First-principles data

rVV10 predicts that ordered SnS₀.₂₅Se₀.₇₅ (space group #6) has a density of 5.492 g/cm3, a mean nearest-neighbour distance of 2.774 Å, a unit cell dimension a of 4.558 Å, a length of lattice vector b of 4.200 Å, a lattice parameter c of 11.75 Å and a lattice parameter β (conventional cell) of 90.19 deg.

Experiment gives unstrained Al2Cu (θ, tetragonal, I4/mcm) a density of 4.34 g/cm³. GGA-PBEsol gives Al2Cu (space group P-3m1) (+1.5% uniaxial strain along [1-100]) a unit cell dimension a of 2.877 Å, a lattice parameter c of 6.144 Å, a density of 4.472 g/cm3, a mean nearest-neighbour distance of 2.545 Å, a d_min(Cu–first shell) of 2.545 Å and a distance from Cu to its farthest first-shell neighbor of 2.877 Å.

PBE0@PBE gives sodium lithium selenide (NaLiSe) (space group #216) a calculated band gap of 4.04 eV.

PBE+D3(BJ) gives bismuth vanadium sulfide (BiVS₄) (space group #10) (-1.5% strain applied along the [010] axis) (remark: doubtful: the average over energy may be far from the value at the Fermi level itself, and can even change the other way) a N(E) within ~0.2 eV of E_F of 0.348 states/eV per atom.

HSE06@PBE predicts that ordered In₀.₅Al₁.₅O₃ (space group #8) ((001) in-plane biaxial strain of -0.5%) has a calculated minimum direct band gap of 5.068 eV.

When ZnS (cubic, F-43m) is measured, the electronic permittivity is 5.13. When ZnS (sphalerite, F-43m) is measured, the refractive index is 2.368 (visible). When ZnS (wurtzite, P63mc) is measured, the size of the birefringence is 0.004 (single crystal, at 1400 nm). GGA-PBE gives wurtzite ZnS (space group P63mc) (started as wurtzite) a lowest optical phonon frequency at Γ (imaginary shown as negative) of 70.25 1/cm, an average electronic part of the relative permittivity of 5.869, a n_∞ (orientational average) of 2.423 and a signed birefringence (n_ε − n_ω) of 0.025.

PBE+D3(BJ) predicts that HgPbSeTe (space group #160) has a hole effective mass m_h* harmonically averaged over directions of 0.575 mₑ.

PET-OMat-S (machine-learned potential) gives ordered Ge₀.₂₅Si₀.₇₅ (space group #115) a lowest optical phonon frequency at Γ (imaginary shown as negative) of 127.4 1/cm.

GGA-PBEsol predicts that LaScAl2O6 (space group Fm-3m) has an electron band mass of 0.70 mₑ.

When unstrained BaTiO3 (P4mm) is measured, the smallest direct gap is 3.05 eV (298 K, optical absorption). GW (G0W0@LDA) gives tetragonal perovskite barium titanate (-1.5% strain applied along the [001] axis) a calculated minimum direct band gap of 3.874 eV.

RPBE+D3 gives a two-dimensional structure of sodium tetrachlorobismuthate an E_vac − E_CBM of 4.47 eV.

r²SCAN predicts that Hf4ZrN5 (space group R-3m) (at 15 GPa) has a calculated band gap of 0.00 eV.

GGA-PBEsol gives tantalum hafnium carbide (Ta₅Hf₃C₈) (space group #166) a density of 14.02 g/cm3, a mean nearest-neighbour distance of 2.238 Å, a unit cell dimension a of 3.178 Å, a lattice parameter c of 62.41 Å and an average distance from the Hf site to its 6 nearest neighbors of 2.282 Å.

r²SCAN gives K3VSi2O7 (space group Cmcm) a magnetic moment of 0.15 μB per atom.

GFN1-xTB (tight binding) predicts that ordered Hf₀.₂₅Zr₀.₂₅Ti₀.₅Se₂ (space group #25) (remark: doubtful: it relaxed to a cell whose proportions differ from the given one's by over 8%) has a volume per atom of 22.9 Å³ per atom.

WC gives a two-dimensional structure of tin platinum sulfide (SnPtS₄) a calculated minimum direct band gap of 1.718 eV.

GLLB-SC gives Ge2As2Te5 (space group P-3m1) (+3% uniaxial strain along [11-20], other dimensions held) a hole effective mass m_h* harmonically averaged over directions of 0.158 mₑ.

GGA-PBEsol gives CoPt2Ni (space group P3m1) (-3% biaxial strain in the (0001) plane) an out-of-plane strain normal to (0001) of 2.508 %.

PET-OMat-S (machine-learned potential) gives Ga2AlSb3 (space group C2/m) (-2% biaxial strain in the (001) plane) a volume per atom of 23.1 Å³ per atom.

GGA-PBE gives HfGeO4 (space group Cmmm) a calculated minimum direct band gap of 1.433 eV.

GGA-PBE gives ScGe₂NbO₈ (space group #82) (-1% strain applied along the [001] axis) (remark: doubtful) an electron band mass of 2.09 mₑ.

GGA-PBE predicts that cadmium zinc oxide (CdZn₅O₆) (space group #8) has a volume per atom of 13.0 Å³ per atom.

GGA-PBE gives lanthanum oxytelluride (space group #139) a calculated band gap of 2.04 eV.

Experiment gives Cu3AsS4 (Pmn21) a volume of 18.37 Å³/atom (diffraction). PET-MAD-S 1.6 (machine-learned potential) gives Cu₃AsS₄ (space group #215) a volume per atom of 22.5 Å³ per atom.

rSCAN predicts that a sheet of SnHfS4 has an electron band mass of 0.30 mₑ.

DFT-LDA predicts that In4N2PSb (space group Cm) (+2% biaxial strain in the (001) plane, other dimensions held) has a N(E) within ~0.2 eV of E_F of 0.222 states/eV per atom, a strain energy of 8.623 meV per atom and an average in-plane stress (σ_xx + σ_yy)/2 (tensile > 0) of 3.063 GPa.

r²SCAN gives WMoRu₃Co₃ intermetallic (space group #6) a volume per atom of 12.7 Å³ per atom.

r²SCAN predicts that potassium platinum carbide (K₂PtC₂) (space group #164) has a bulk modulus of 43 GPa.

r²SCAN gives AlIn₂P₂As (space group #156) (6 GPa) a unit cell dimension a of 4.014 Å, a lattice parameter c of 9.888 Å, a density of 4.735 g/cm3, a mean nearest-neighbour distance of 2.422 Å, a d_min(P–first shell) of 2.310 Å and a distance from P to its farthest first-shell neighbor of 2.502 Å.

rev-vdW-DF2 gives Mo₃S₄Se₂ (space group #156) (in the Hf₃S₄Se₂ lattice) a mean nearest-neighbour distance of 2.526 Å and an average distance from the Mo site to its 6 nearest neighbors of 2.543 Å.

GGA-PBEsol gives a sheet of TaWS2Se2 a mean nearest-neighbour distance of 2.463 Å, a thickness d from the bottommost to the topmost atom of 3.358 Å, a unit cell dimension a of 3.291 Å, a length of lattice vector b of 5.705 Å and an average distance from the Ta site to its 6 nearest neighbors of 2.521 Å.

Experiment gives unstrained HgTe (F-43m) a volume of 34.01 Å³/atom (diffraction). PET-MAD-S 1.6+D3(BJ) (machine-learned potential) gives wurtzite HgTe (space group P63mc) (+1.5% biaxial strain in the (11-20) plane) a volume per atom of 35.4 Å³ per atom.